Simulation summary

Ti3Cu3O (space group Fd-3m), Cl substituting for O, 1 in 4; optPBE-vdW; density of states within about 0.4 eV of the Fermi level 0.958 states/eV per atom
rhombohedral ordered Hg0.75Zn0.25Te(11-20) surface (space group No. 160), 6.8-Å-thick slab; N12; electron affinity 3.79 eV
rhombohedral Ba8Rh3Ag (space group No. 166); HSE06; density of states within about 0.4 eV of the Fermi level 0.541 states/eV per atom
VRu3 (space group P63/mmc), (0001) surface, 8.4 Å film; HISS; work function 4.51 eV
tetragonal Hf5Te4(110) surface (space group No. 87), 7.5-Å-thick slab; r2SCAN; work function 3.49 eV
orthorhombic Zn3SSeTe (space group No. 44), neutral selenium vacancy, supercell of 30 atoms; sX-LDA; calculated widest gap near the Fermi level 1.867 eV; calculated gap between filled and empty levels 1.867 eV
tetragonal cadmium oxide(101) surface (space group No. 140), 8.0-Å-thick slab; rev-vdW-DF2; ionization potential 5.50 eV
hexagonal NiSn (space group No. 191); PBEsol; volume 16.8 Å³ per atom [experiment: NiSn (P63/mmc): volume 18.18 Å³/atom (diffraction)]
orthorhombic Ag2CdGeSe2Te2(110) surface (space group No. 42), 9.2-Å-thick slab; PBEsol; ionization potential 5.18 eV
LaPd2Sn2 (space group C2/m); PET-OMat-S (machine-learned potential); lowest optical phonon at the zone centre (negative if imaginary) 16.21 cm⁻¹
cubic ordered ZnS0.25Se0.75 (space group No. 215); HSE06; calculated widest gap near the Fermi level 2.597 eV; calculated gap between filled and empty levels 2.597 eV
orthorhombic LiH2AsOF6 (space group No. 74), neutral lithium vacancy, supercell of 44 atoms; r2SCAN; mean outward shift of the defect site's first shell of neighbours 0.031 Å; largest shift of a host atom 0.866 Å